Formula	Space group	Case	Functional	Result	experimental value
Hf$_2$RhAl$_3$	R$\bar{3}$m, no. 166	-	r²SCAN	near-Fermi-level density of states (DOS, window half-width ≈ 0.4 eV) 0.678 states/eV per atom	-
Y$_3$IrRhPtZn$_3$	P3, no. 143	palladium on the rhodium site, 1/6 substitution	HISS	near-Fermi-level density of states (DOS, window half-width ≈ 0.4 eV) 0.444 states/eV per atom	-
VB$_3$	C2/m, no. 12	neutral vacant vanadium site, simulation box of 24 atoms	rMS-RPBEl	near-Fermi-level density of states (DOS, window half-width ≈ 0.4 eV) 0.227 states/eV per atom	-
SrLaTeSe	R3m, no. 160	neutral vacant tellurium site, simulation box of 28 atoms	r²SCAN	near-Fermi-level density of states (DOS, window half-width ≈ 0.4 eV) 0.524 states/eV per atom	-
TiCu2	P6/mmm	-	GGA-PBEsol	near-Fermi-level density of states (DOS, window half-width ≈ 0.4 eV) 0.689 states/eV per atom	-
RbCoCl$_3$	P6$_3$/mmc, no. 194	-	r²SCAN	near-Fermi-level density of states (DOS, window half-width ≈ 0.4 eV) 0.166 states/eV per atom; spin polarization near the Fermi level -87.68 %; largest atomic spin magnetic moment 2.584 Bohr magnetons	ordered moment = 3.19 μB (for Co, 1.5 K, neutron powder diffraction)
LaPdSi	P6$_3$/mmc, no. 194	tin on the silicon site, 1/8 substitution	r²SCAN	near-Fermi-level density of states (DOS, window half-width ≈ 0.4 eV) 0.713 states/eV per atom	-
Sr$_3$NbTi$_2$O$_9$	Cmmm, no. 65	neutral vacant oxygen site (site 4 of 4), simulation box of 30 atoms	r²SCAN	near-Fermi-level density of states (DOS, window half-width ≈ 0.4 eV) 0.272 states/eV per atom	-
Ca$_2$GaAl$_2$	C2/m, no. 12	neutral vacant calcium site (15-fold site), simulation box of 30 atoms	PBEsol+D3	near-Fermi-level density of states (DOS, window half-width ≈ 0.4 eV) 0.513 states/eV per atom	-
La2Pd3AuGa4	P-4m2	neutral Au-on-La antisite, 30-atom cell	HLE17	near-Fermi-level density of states (DOS, window half-width ≈ 0.4 eV) 1.124 states/eV per atom	-
ZrTi$_2$N	Cmmm, no. 65	neutral native zirconium interstitial, simulation box of 36 atoms	GGA-PBEsol	near-Fermi-level density of states (DOS, window half-width ≈ 0.4 eV) 0.634 states/eV per atom	-
Fe$_3$Al	Fm$\bar{3}$m, no. 225	iridium on the iron site (next to 8 Fe), 1/24 substitution	r2SCAN+rVV10	near-Fermi-level density of states (DOS, window half-width ≈ 0.4 eV) 0.770 states/eV per atom; spin polarization near the Fermi level -56.03 %; total spin magnetic moment of the cell 58.62 Bohr magnetons; largest atomic spin magnetic moment 2.688 Bohr magnetons	-